{"compound": "HfW8Ga", "space_group": "No. 99", "method": "PBE", "net magnetic moment [μB/atom]": 0.0}
{"compound": "Lu2YN2I3", "space_group": "C2/m", "method": "r²SCAN+rVV10", "net magnetic moment [μB/atom]": 0.0}
{"compound": "Pt6TlGe", "space_group": "No. 121", "method": "r2SCAN", "formation energy [eV/atom]": -0.2}
{"compound": "Na2CrSiO4", "space_group": "No. 129", "method": "r²SCAN+U", "formation energy [eV/atom]": -2.3}
{"compound": "Cs5Au3Sn2", "space_group": "No. 81", "method": "r2SCAN", "net magnetic moment [μB/atom]": 0.0}
{"compound": "SrMnBiF", "space_group": "No. 129", "method": "r2SCAN", "net magnetic moment [μB/atom]": 0.0}
{"compound": "YPtSb", "space_group": "P63mc", "method": "r2SCAN", "theoretical band gap [eV]": 0.0, "lab value": "YPtSb (F-43m): band gap 0.16 eV (high-temperature resistivity)"}
{"compound": "EuOS", "space_group": "No. 64", "method": "r2SCAN", "formation energy [eV/atom]": -2.4}
{"compound": "CaPb2As2", "space_group": "No. 166", "method": "r²SCAN+rVV10", "net magnetic moment [μB/atom]": 0.0}
{"compound": "RbMgP", "space_group": "No. 194", "method": "PBE", "volume [Å³/atom]": 30}
{"compound": "PbZrO3", "space_group": "R3c", "method": "r²SCAN+rVV10", "density [g/cm³]": 8.04, "energy above competing phases [meV/atom]": 27, "cohesive energy [eV/atom]": 6.29, "lab value": "PbZrO3 (Pbam): density 8.3 g/cm³"}
{"compound": "Na3LaO3", "space_group": "Pm-3m", "method": "r2SCAN", "formation energy [eV/atom]": -2.2}
{"compound": "K2Co(CO3)2", "space_group": "P-1", "method": "r²SCAN+rVV10", "largest atomic moment [μB]": 2.57, "magnetisation [T]": 0.00}
{"compound": "KFeO2", "space_group": "R3", "method": "r²SCAN+U", "formation energy [eV/atom]": -1.7, "lab value": "KFeO2 (Pbca): formation enthalpy -691 kJ/mol (298 K, thermochemical tables)"}
{"compound": "KIn3S4", "space_group": "No. 166", "method": "HSE06", "theoretical band gap [eV]": 1.4}
{"compound": "Rb3KAu2Sb2", "space_group": "Pm", "method": "r2SCAN", "formation energy [eV/atom]": -0.6}